First-principles data

V₂HfH₄ in I4₁/a, #88, -1.5% equibiaxial strain in (001), other strain components zero; DFT (PBE); density of states N(E) averaged over approximately EF ± 0.4 eV 0.476 states/eV per atom; energy difference ΔE with respect to the unstrained lattice 4.805 meV/atom; average of the two in-plane principal stresses (tension taken as positive) -6.080 GPa
AlGa₂InS₆ in Cm, #8; DFT (PBE); formation enthalpy -0.68 eV/atom
Cu₃Sn₅O₈ in P4mm, #99, -2.25% (001) biaxial strain; rev-vdW-DF2; density of states N(E) averaged over approximately EF ± 0.4 eV 0.242 states/eV per atom; energy difference ΔE with respect to the unstrained lattice 11.16 meV/atom; average of the two in-plane principal stresses (tension taken as positive) -4.748 GPa
Ga₆ZnSiN₈ in Pm, #6; PET-OMat-S (machine-learned potential); average volume per atom 11.5 Å³ per atom
ScInO₃ in C2/m, #12; SevenNet-0 (machine-learned potential); average volume per atom 13.1 Å³ per atom
Ni4GeSi3 in Amm2; DFT (PBEsol); average volume per atom 11.7 Å³ per atom
Cr3FeSi4 in R3, +1.2% biaxial strain in the (0001) plane; DFT (PBE); average volume per atom 12.1 Å³ per atom
Mn4SiGe3 in R3, -3% biaxial strain in the (11-20) plane; DFT (PBE); c-axis lattice parameter 7.847 angstrom
Sb₂As₂Se₃Te₃ in Pm, #6, under uniaxial strain of -2.4% in the [100] direction; PBE+D3(BJ) (remark: doubtful: the gap is so narrow that the bands may be crossed or inverted); theoretical band gap 0.14 eV
CsCl-type RuAl; DFT (PBEsol); formation enthalpy -0.61 eV/atom [expt.: formation enthalpy -120 kJ/mol]
cotunnite-type SnCl₂ in Pnma, #62, +3% (100) biaxial strain; GLLB-SC; mh* (harmonic average over directions) 1.232 m_e
Zn₂PCl in P3m1, #156, +1.5% equibiaxial strain in (0001), other strain components zero; hybrid DFT (HSE06); theoretical Eg (direct) 0.498 eV
SnInAu in Cm, #8; DFT (LDA); density of states N(E) averaged over approximately EF ± 0.2 eV 0.391 states/eV per atom
SnSrO₃ in R-3, #148, under uniaxial strain of -2% in the [0001] direction; PBE+D3; energy difference ΔE with respect to the unstrained lattice 2.277 meV/atom; axial stress under uniaxial loading (tensile positive) -2.336 GPa
antiperovskite InLa₃N, -3% equibiaxial strain in (001), other strain components zero; DFT (PBEsol) (remark: without LO-TO splitting); ω_max(Γ) 368 cm-1
PdPt₃Fe₁₂ in I4/mmm, #139, under uniaxial strain of +1% in the [001] direction; DFT (PBEsol); density of states N(E) averaged over approximately EF ± 0.4 eV 1.173 states/eV per atom; electron spin polarization in an energy window around EF -32.72 %; highest spin magnetic moment among all atomic sites 2.645 μ_B; energy difference ΔE with respect to the unstrained lattice 0.247 meV/atom; axial stress under uniaxial loading (tensile positive) 0.561 GPa
Ga₃As₂Sb in Cm, #8, fixed In₃As₂Sb cell; DFT (r2SCAN); mean distance to the closest neighbouring atom 2.657 angstrom; ⟨d⟩ from the Ga site to its 4 NNs 2.713 angstrom
SnGeSi in Cm, #8; PET-MAD-S 1.6 (machine-learned potential); formation enthalpy 0.08 eV/atom
VYO₃ in Pnma, #62, initial structure: P21/c; DFT (PBEsol); formation enthalpy -3.06 eV/atom
GeInSb₃S₇ in P3m1, #156; rVV10; mh* (harmonic average over directions) 0.786 m_e
LiNaSiH₆ in F-43m, #216, under uniaxial strain of -0.5% in the [111] direction; DFT (PBE); average volume per atom 9.7 Å³ per atom
NaBiNb2O6 in Fm-3m; DFT (r2SCAN); formation enthalpy -2.30 eV/atom
CoNiAl2 in Pmn21; BLYP; average volume per atom 13.5 Å³ per atom
V₂Ti₃Ge₃ in P6₃/mcm, #193, under uniaxial strain of -0.8% in the [0001] direction; DFT (r2SCAN); density of states N(E) averaged over approximately EF ± 0.4 eV 0.666 states/eV per atom; energy difference ΔE with respect to the unstrained lattice 1.101 meV/atom; axial stress under uniaxial loading (tensile positive) -2.792 GPa
Cd₄S₂SeTe in Cm, #8; DFT (LDA) (remark: doubtful: the gap is so narrow that the bands may be inverted); mh* (harmonic average over directions) 0.136 m_e
β-Ga2O3 in C2/m, -0.75% biaxial strain in the (010) plane; DFT (PBEsol); distance from gallium to the furthest atom in its first coordination sphere 2.078 angstrom; lattice strain perpendicular to the (010) planes 0.460 %
ordered Ga₀.₇₅Al₀.₂₅P in P3m1, #156, under uniaxial strain of -1% in the [0001] direction; DFT (PBEsol); average lateral strain 0.185 %
TiNbSr₂O₆ in P4/mmm, #123, under uniaxial strain of +0.8% in the [001] direction; DFT (PBE); cell parameter a 3.998 angstrom; c-axis lattice parameter 8.080 angstrom; volumetric mass density 5.297 g/cm^3; mean distance to the closest neighbouring atom 2.152 angstrom; minimum first-shell distance around O 1.999 angstrom; distance from oxygen to the furthest atom in its first coordination sphere 2.026 angstrom
ScSr2TaO6 in Pmm2, +0.5% uniaxial strain along [100]; DFT (PBE); energy difference ΔE with respect to the unstrained lattice 0.271 meV/atom; axial stress under uniaxial loading (tensile positive) 1.419 GPa
hexagonal BN, under uniaxial strain of -0.8% in the [11-20] direction; rev-vdW-DF2; average volume per atom 8.9 Å³ per atom [expt.: unstrained BN (P63/mmc): volume 9.04 Å³/atom (diffraction)]
Ga₂Sc₂As₃N in I4/mmm, #139; DFT (PBEsol); lowest zone-center optical phonon frequency (negative if imaginary) -172.3 cm-1
ordered In₀.₈Al₀.₂P in R3m, #160; DFT (PBEsol); average volume per atom 24.3 Å³ per atom